Q: What does r²SCAN give for hexagonal NaZn2 in P6/mmm?
A: The volume is 18.5 Å³ per atom.

Q: What does PBE give for rhombohedral ScAlO3 in R3c (external pressure of 7.5 GPa)?
A: The volume is 9.6 Å³ per atom.
As measured, ScAlO3 (Pnma) at ambient pressure has a volume of 9.30 Å³/atom (diffraction).

Task: estimate the PBE result for orthorhombic ordered InP0.25As0.75 in Cmm2.
Answer: volume 28.8 Å³ per atom

Task: estimate the rev-vdW-DF2 result for Cd2PI in P3m1.
Answer: volume 32.0 Å³ per atom

Task: estimate the PBEsol result for nitratine (NaNO3) (external pressure of 8 GPa).
Answer: volume 10.4 Å³ per atom
In the lab, NaNO3 (R-3c) at ambient pressure shows a volume of 12.28 Å³/atom (diffraction).

Task: estimate the LDA result for Nowotny–Juza LiZnP (uniaxially strained by -0.5% along [001]).
Answer: volume 14.7 Å³ per atom
As measured, unstrained LiZnP (F-43m) has a volume of 16.08 Å³/atom (diffraction).

Task: estimate the GFN1-xTB (tight binding) result for cubic ordered Sn0.125Si0.375Ge0.5 in P-43m.
Answer: volume 24.1 Å³ per atom

Task: estimate the MACE-MPA-0+D3(BJ) (machine-learned potential) result for tetragonal BiOBr in P4/nmm (uniaxially strained by -0.75% along [100]).
Answer: volume 20.6 Å³ per atom
In the lab, unstrained BiOBr (P4/nmm) shows a volume of 20.64 Å³/atom (diffraction).

Task: estimate the optB88-vdW result for cubic RuSi2 in Fm-3m.
Answer: volume 15.5 Å³ per atom

Task: estimate the PET-OMat-S (machine-learned potential) result for ThGa in R-3m (remark: doubtful: it relaxed to a cell whose proportions differ from the given one's by over 8%).
Answer: volume 28.1 Å³ per atom
When ThGa (Pnma) is measured, the volume is 25.58 Å³/atom (diffraction).

Q: What does PBEsol give for NiC3P4 in I-42m?
A: The volume is 11.2 Å³ per atom.

Q: What does PBE+U give for tetragonal Rb2CoNiF6 in P4/mmm?
A: The volume is 14.4 Å³ per atom.

Q: What does PBEsol give for monoclinic Zr5CN4 in C2/m?
A: The volume is 12.0 Å³ per atom.

Q: What does PBEsol give for trigonal HfZr2O6 in P-3m1 (external pressure of 8 GPa)?
A: The volume is 10.5 Å³ per atom.

Q: What does SevenNet-l3i5 (machine-learned potential) give for orthorhombic Ba3Ti2SnO9 in Amm2 (uniaxially strained by +2.4% along [001])?
A: The volume is 13.9 Å³ per atom.

Task: estimate the PBE result for rhombohedral ordered AlAs0.5Sb0.5 in R3m (biaxial ε∥ = +2%, (11-20) plane).
Answer: volume 27.5 Å³ per atom